First-principles data

We ran PET-OMat-S (machine-learned potential) on IrRhZnGe [F-43m, #216] and found that its average volume per atom is 14 Å^3/atom.
When AgCuAl3 [P3m1] is calculated with MACE-MPA-0 (machine-learned potential), the average volume per atom is 17 Å^3/atom.
In experiments on Li2Ga (Cmcm), the volume is 15.83 Å³/atom (diffraction). When Li2Ga [Cmcm, #63] is calculated with PBEsol, the average volume per atom is 15 Å^3/atom.
When CaMgTi4O8 [Amm2, #38] is calculated with revPBE, the average volume per atom is 11 Å^3/atom.
We ran rVV10 on Nb2CN [P4/mmm, #123] and found that its average volume per atom is 12 Å^3/atom.
We ran PBEsol on Ga2AlAs3 [P3m1] and found that its average volume per atom is 23 Å^3/atom.
We ran MACE-MPA-0 (machine-learned potential) on AlIn5N6 [P31m, #157] and found that its average volume per atom is 15 Å^3/atom.
Experimentally, ZnTe (F-43m) has a volume of 28.22 Å³/atom (diffraction). When ZnTe [F-43m] is calculated with RPBE, the average volume per atom is 31 Å^3/atom.
We ran GFN1-xTB (tight binding) on GeSi5 [C2/m] and found that its average volume per atom is 22 Å^3/atom.
We ran rVV10 on ordered W0.5Mo0.5O3 [Pmc21, #26] and found that its average volume per atom is 13 Å^3/atom.
When ZrScAg5Hg [Amm2, #38] is calculated with MACE-MPA-0 (machine-learned potential), the average volume per atom is 19 Å^3/atom.
When AlIn2GaTe3Se [Immm] is calculated with PBEsol, the average volume per atom is 26 Å^3/atom.